We ran DFT-LDA on Ga4Te3Se3 in P1 and found that its mean atomic volume is 26.8 Å³/atom.

We ran MACE-MPA-0 (machine-learned potential) on SrBiSbSnO6 in R3 (remark: doubtful: the cell is unstable against strain in DFT) and found that its K0 is 29 GPa.

We ran DFT (PBEsol) on Cu2GeS2Se in Imm2 (+0.5% biaxial strain in the (001) plane) and found that its lowest Γ-point phonon frequency excluding acoustic modes (imaginary reported as negative) is 67.37 1/cm.

When SrRu2O6 in P-31m (-3% biaxial strain in the (0001) plane) is calculated with DFT-LDA, the strain energy is 18.39 meV/atom and the average in-plane normal stress (+ tensile, − compressive) is -7.152 GPa.

We ran DFT (r2SCAN) on P4SeTe5 in C2/m (remark: doubtful) and found that its near-Fermi-level density of states (DOS, window half-width ≈ 0.2 eV) is 0.345 states/eV per atom.

We ran DFT (r2SCAN) on Ta6AgAu3 in Amm2 and found that its near-Fermi-level density of states (DOS, window half-width ≈ 0.4 eV) is 0.556 states/eV per atom, its highest zone-center phonon frequency of the computed cell is 182.9 1/cm and its mixing energy relative to Ta3Au2 and Ta3Ag2 in the I4/mmm structure is -6.281 meV/atom.

When Nb3Si2 in P4/mbm is calculated with DFT (PBEsol), the formation energy is -0.71 eV per atom.

When Sc4AsSe3 in Cmmm (+2% biaxial strain in the (001) plane) is calculated with vdW-DF2, the mean atomic volume is 22.8 Å³/atom.

When Rb2ZnCl4 in I4/mmm is calculated with DFT (PBEsol), the calculated energy band gap is 3.28 eV.

We ran rev-vdW-DF2 on 2H-tungsten diselenide in P6_3/mmc (+0.5% uniaxial strain along [11-20]) and found that its mean atomic volume is 20.6 Å³/atom. In the lab, unstrained WSe2 (P63/mmc) shows a volume of 20.15 Å³/atom (diffraction).

When MnRu2Sn in Fm-3m is calculated with optB86b-vdW+SOC (remark: not the ground state), the near-Fermi-level density of states (DOS, window half-width ≈ 0.2 eV) is 0.775 states/eV per atom, the maximum spin magnetic moment on a single atom is 3.088 μB and the maximum absolute local orbital moment is 0.048 μB. When MnRu2Sn (Fm-3m) is measured, the ordered moment is 3.4 μB (for Mn, 15 K, neutron powder diffraction).

We ran DFT (PBEsol) on Hf2ZrRh in P4/mmm (+0.8% uniaxial strain along [110]) and found that its lowest Γ-point phonon frequency excluding acoustic modes (imaginary reported as negative) is 81.80 1/cm.